Crystal, Space group, experimental value, Theory, Remark, Result
BaNbO3, P63/mmc, -, "r2SCAN, from the optical spectrum", -, intraband plasma frequency 2.13 eV
triclinic SrOs3RhB4, P-1, -, DFT-r2SCAN, -, D_calc 11.56 g/cc; signed distance to the hull of all other phases (positive above) 34 meV atom⁻¹; E_coh 6.58 eV/atom; total DOS at the Fermi energy 0.51 per eV per atom
orthorhombic Be3TeSe2, Imm2, -, DD-RSH-CAM with spin-orbit coupling, -, calculated band gap E_g 2.96 eV
MnSiO3 clinopyroxene, -, volume = 11.39 Å³/atom (diffraction), r2SCAN+U, -, cell volume per atom 11.5 Å³/atom
Sr2Fe3Al9, Cmcm, -, DFT-r2SCAN, -, highest magnetic moment on any atom 2.41 μB; magnetization 0.00 T; absolute spin polarisation at the Fermi level 0.00 %; FM stabilisation energy against the most favourable competing order -27 meV per magnetic atom
Sm3AlGeS7, P63, -, DFT-HSE06, 4f levels left out, calculated minimum direct band gap 1.95 eV
rhombohedral Sc3Ti4N7, R3, -, "r2SCAN, for the best-conducting or the mean polarisation", above a zero of ε1 at 2.16 eV that is too damped to count, lowest plasmon energy (best-conducting or mean polarization) 13.22 eV
BeAl2O4, Pnma, "band gap = 9.0 eV (single crystal, 300 K, estimate from VUV reflection and luminescence excitation spectra)", DFT-HSE06, -, calculated band gap E_g 8.38 eV